hybrid DFT (HSE06) gives a neutral iodine-site vacancy in Ag4Br3I (space group No. 121) (calculated in a cell of 32 atoms) (remark: doubtful: the moment doesn't fit the electron count, so bands are partly filled on this k-mesh) a theoretical widest band gap in the vicinity of the Fermi level of 1.486 eV, a theoretical energy gap between occupied and unoccupied states of 0.000 eV, a cell spin magnetic moment of 0.500 Bohr magnetons and a maximum local spin moment of 0.025 Bohr magnetons. Experimentally, undoped AgBr0.75I0.25 (alloy, Fm-3m) has a band gap of 2.45 eV (4.2 K, analysis of the indirect optical absorption edge).
HSE03+SOC gives a platinum dopant on a palladium site in Cs2PdSb2 (space group No. 15) (1 in every 6 substituted) a theoretical widest band gap in the vicinity of the Fermi level of 1.087 eV and a theoretical energy gap between occupied and unoccupied states of 1.087 eV.
DFT (LDA) predicts that a tin dopant on a tantalum site in Ta2O5 (space group No. 65) (Sn doping level: 25%) has a theoretical widest band gap in the vicinity of the Fermi level of 2.324 eV and a theoretical energy gap between occupied and unoccupied states of 0.000 eV. In experiments on Ta2O5 (phase not stated), the band gap is 4.0 eV (n-type).
hybrid DFT (HSE06) predicts that a neutral platinum-site vacancy in Rb2PtH4 (space group No. 136) (calculated in a cell of 56 atoms) has a theoretical widest band gap in the vicinity of the Fermi level of 3.303 eV and a theoretical energy gap between occupied and unoccupied states of 3.303 eV.
hybrid DFT (HSE06) predicts that an aluminum dopant on a silicon site in Ge7Si (space group No. 11) (1 in every 4 substituted) has a theoretical widest band gap in the vicinity of the Fermi level of 0.406 eV and a theoretical energy gap between occupied and unoccupied states of 0.000 eV.
hybrid DFT (HSE06) predicts that wurtzite-stannite MgCu2SiSe4 has a theoretical widest band gap in the vicinity of the Fermi level of 2.114 eV and a theoretical energy gap between occupied and unoccupied states of 2.114 eV.
hybrid DFT (HSE06) predicts that an antimony dopant on a tellurium site in Mg3Se2Te (space group No. 9) (1 in every 8 substituted) has a theoretical widest band gap in the vicinity of the Fermi level of 1.455 eV, a theoretical energy gap between occupied and unoccupied states of 1.165 eV, a cell spin magnetic moment of 1 Bohr magnetons and a maximum local spin moment of 0.358 Bohr magnetons.
hybrid DFT (HSE06) gives a selenium dopant on a beryllium site in β-BeO (1 in every 16 substituted) a theoretical widest band gap in the vicinity of the Fermi level of 3.262 eV and a theoretical energy gap between occupied and unoccupied states of 3.262 eV. Experimentally, undoped BeO (P63mc) has a band gap of 10.6 eV.
DFT (PBEsol) gives a copper dopant on a calcium site in Sr4CaO5 (space group No. 87) (1 in every 4 substituted) a theoretical widest band gap in the vicinity of the Fermi level of 2.031 eV and a theoretical energy gap between occupied and unoccupied states of 0.796 eV.
hybrid DFT (HSE06) predicts that Cl substituting for F (site 1 of 2) in In2TiF6 (space group C2/m) (1 in 18) has a theoretical widest band gap in the vicinity of the Fermi level of 2.246 eV and a theoretical energy gap between occupied and unoccupied states of 2.246 eV.
hybrid DFT (HSE06) gives a copper dopant on a calcium site (site 3 of 3) in breyite (CaSiO3) (space group No. 2) (1 in every 6 substituted) (remark: doubtful) a theoretical widest band gap in the vicinity of the Fermi level of 3.888 eV.
r2SCAN0 predicts that ScOF (space group Pnma) has a theoretical widest band gap in the vicinity of the Fermi level of 8.066 eV and a theoretical energy gap between occupied and unoccupied states of 8.066 eV.
DFT (PBEsol) predicts that a selenium dopant on a tellurium site (site 1 of 5) in Cd4Zn2STe5 (space group No. 8) (1 in every 15 substituted) has a theoretical widest band gap in the vicinity of the Fermi level of 0.612 eV and a theoretical energy gap between occupied and unoccupied states of 0.612 eV.
DFT (LDA) gives a tellurium dopant on a selenium site (site 1 of 6) in Cd4GeSe6 (space group No. 9) (1 in every 24 substituted) a theoretical widest band gap in the vicinity of the Fermi level of 0.511 eV and a theoretical energy gap between occupied and unoccupied states of 0.511 eV. Experimentally, undoped Cd4GeSe6 (Cc) has a band gap of 1.77 eV (single crystal, direct, photocurrent quantum yield spectra).
hybrid DFT (HSE06) predicts that Pb substituting for In in MgIn2SnAs4 (space group I-42m) (1 in 10) has a theoretical widest band gap in the vicinity of the Fermi level of 0.588 eV and a theoretical energy gap between occupied and unoccupied states of 0.000 eV.
r2SCAN+rVV10 gives a chlorine dopant on a selenium site (site 3 of 3) in ZrSn2Se6 (space group No. 164) (1 in every 24 substituted) (remark: doubtful) a theoretical widest band gap in the vicinity of the Fermi level of 0.361 eV.
hybrid DFT (HSE06) gives a tellurium dopant on an arsenic site in a sheet of GeAsSe (1 in every 12 substituted) a theoretical widest band gap in the vicinity of the Fermi level of 1.286 eV and a theoretical energy gap between occupied and unoccupied states of 0.000 eV.
hybrid DFT (HSE06) predicts that a neutral lanthanum-site vacancy in monoclinic LaPO4 (calculated in a cell of 24 atoms) has a theoretical widest band gap in the vicinity of the Fermi level of 5.414 eV, a theoretical energy gap between occupied and unoccupied states of 0.860 eV, a cell spin magnetic moment of 3 Bohr magnetons and a maximum local spin moment of 0.546 Bohr magnetons. Experimentally, undoped LaPO4 (P21/c) has a band gap of 8.7 eV.
hybrid DFT (HSE06) gives a chromium dopant on a titanium site in TiS3 (space group No. 11) (1 in every 8 substituted) a theoretical widest band gap in the vicinity of the Fermi level of 1.154 eV, a theoretical energy gap between occupied and unoccupied states of 1.154 eV, a cell spin magnetic moment of 2 Bohr magnetons and a maximum local spin moment of 2.714 Bohr magnetons. When undoped TiS3 (P21/m) is measured, the band gap is 0.9 eV (77 K, photocurrent spectroscopy).
hybrid DFT (HSE06) gives Na2InRhO4 (space group No. 10) a theoretical widest band gap in the vicinity of the Fermi level of 3.057 eV and a theoretical energy gap between occupied and unoccupied states of 3.057 eV.
hybrid DFT (HSE06) predicts that a cesium dopant on a barium site in Ba2LaTaO6 (space group No. 148) (Cs doping level: 7.14%) (remark: doubtful: the cell isn't fully relaxed) has a theoretical widest band gap in the vicinity of the Fermi level of 5.045 eV, a theoretical energy gap between occupied and unoccupied states of 0.000 eV, a cell spin magnetic moment of 1 Bohr magnetons and a maximum local spin moment of 0.070 Bohr magnetons.
hybrid DFT (HSE06) gives an antimony dopant on a germanium site in SrZrGe2O7 (space group No. 5) (1 in every 6 substituted) a theoretical widest band gap in the vicinity of the Fermi level of 2.276 eV, a theoretical energy gap between occupied and unoccupied states of 1.715 eV, a cell spin magnetic moment of 1 Bohr magnetons and a maximum local spin moment of 0.189 Bohr magnetons.
hybrid DFT (HSE06) gives a selenium dopant on a tellurium site (site 2 of 7) in MgCd3Hg3Te7 (space group No. 8) (1 in every 21 substituted) a theoretical widest band gap in the vicinity of the Fermi level of 0.689 eV and a theoretical energy gap between occupied and unoccupied states of 0.689 eV.
hybrid DFT (HSE06) predicts that a neutral gallium-site vacancy (site 2 of 2) in InGa2AlP4 (space group No. 1) (calculated in a cell of 48 atoms) has a theoretical widest band gap in the vicinity of the Fermi level of 1.927 eV and a theoretical energy gap between occupied and unoccupied states of 0.000 eV.